compound & symmetry & system & experiment & functional & remark & result \\
\hline
hexagonal sodium bromide & P6$_3$/mmc, #194 & initial space group P$\bar{6}$2m & NaBr (Fm-3m): shear modulus = 11.6 GPa, transverse speed of sound = 1.885 km/s (298 K); NaBr (NaCl structure, Fm-3m): Young's modulus = 29.26 GPa (polycrystal, 298 K, Voigt-Reuss-Hill average of single-crystal constants, from single-crystal elastic constants), Poisson's ratio = 0.264 (polycrystal, 298 K, Voigt-Reuss-Hill average of single-crystal constants, from single-crystal elastic constants), longitudinal speed of sound = 3.33 km/s (polycrystal, derived from elastic constants and density, VRH average) & AM05 & - & G$_{VRH}$ 8.84 GPa; Young's modulus (Voigt–Reuss–Hill average) 22.78 GPa; energy per atom referenced to the CsCl-type structure -86.69 meV atom⁻¹; Poisson's ratio (Voigt–Reuss–Hill average) 0.289; speed of sound (longitudinal, polycrystalline) 3.107 km/s; S-wave velocity of the polycrystalline material 1.692 km/s \\
tetragonal Sr$_3$Zr$_2$O$_7$ & I4/mmm, #139 & - & - & DFT (PBE) & - & mass density 5.062 g/cm3; avg. NN distance r$_{NN}$ 2.212 Å; unit-cell edge length a 4.166 Å; unit-cell parameter c 21.06 Å; average distance from the Zr site to its 6 nearest neighbors 2.089 Å \\
B33 CuZr & - & - & - & DFT (PBE) & doubtful: it includes the strain energy of another functional's geometry & E − E(Cm) 4.85 meV atom⁻¹ \\
monoclinic LuYTa$_2$O$_8$ & C2, #5 & cell parameters taken from LaYTa$_2$O$_8$ & - & LAK & - & theoretical minimum direct energy gap 4.888 eV \\
tetragonal ordered Sn$_{0.1}$Si$_{0.9}$ & I$\bar{4}$, #82 & - & - & DFT (PBEsol) & doubtful & electron effective mass 0.26 m_e \\
MnFe2Ni9 & Cmmm & -1% biaxial strain in the (001) plane & - & DFT (PBEsol) & - & net spin moment 1.19 μB per atom \\
orthorhombic TaSbO$_5$ & Amm2, #38 & - & - & DFT (PBE) & - & mass density 6.432 g/cm3; avg. NN distance r$_{NN}$ 1.939 Å \\
rhombohedral Ti$_7$CN$_6$ & R$\bar{3}$m, #166 & uniaxially strained by -1.2% along [1$\bar{1}$00] & - & DFT (r2SCAN) & - & unit-cell edge length a 2.977 Å; unit-cell parameter c 51.63 Å; mass density 5.379 g/cm3; avg. NN distance r$_{NN}$ 2.105 Å; minimum first-shell coordination distance d$_{min}$ of C 2.110 Å; distance from C to its farthest first-shell neighbor 2.120 Å \\